Computed values

Compound, Symmetry, Case, Theory, Remark, VBM depth below vacuum [eV], experimental value
Zn2SSe, P63mc, "(10-10) surface, 3.4 Å film", HSE06@PBE, -, 6.54, -
zinc-blende InN, -, "(110)-oriented surface, 7.1 Å thick layer", GGA-PBE, -, 5.25, -
ordered AlP0.5As0.5, No. 160, "(11-20)-oriented surface, 3.9 Å thick layer", RPBE, -, 5.75, -
LiCuS, No. 194, "(11-20)-oriented surface, 7.8 Å thick layer", GGA-PBE, -, 5.42, -
ScBiSb2Te6, -, nanosheet, HSE, doubtful, 5.06, -
AlBN2, P3m1, "(11-20) surface, 7.1 Å film", GGA-PBEsol, -, 5.00, -
GeCrTe3, R-3, "sheet, 1 layer", HSE, -, 5.28, -
InGa2N3, No. 36, "(100)-oriented surface, 14.9 Å thick layer", HSE06@PBE, -, 6.84, -
SO6I2, C2/c, "sheet, 1 layer", GGA-PBEsol, -, 7.41, -
zinc-blende SiC, -, "(110)-oriented surface, 9.3 Å layer with hydrogen surface passivation", HSE06@PBE, -, 5.68, -
Ti3SnS8, -, sheet, HSE, -, 6.69, -
alpha-GeS, -, "nanosheet, 1-layer-thick film", HSE, -, 5.38, "GeS (orthorhombic layered, Pnma): ionisation energy 5.74 eV (XPS)"
anatase HfO2, I41/amd, "(001) surface, 7.9 Å film", HSE, -, 6.95, -
ordered InTe0.5Se0.5, No. 8, "nanosheet, 1-layer-thick film", LDA, doubtful, 5.54, -
cubic TlI, -, "(110)-oriented surface, 5.9 Å thick layer", GGA-PBEsol, -, 5.41, TlI (Cmcm): ionisation energy 5.6 eV (photoelectric emission)
HfSiC2, No. 160, "(11-20)-oriented surface, 9.9 Å thick layer", GGA-PBEsol, -, 3.75, -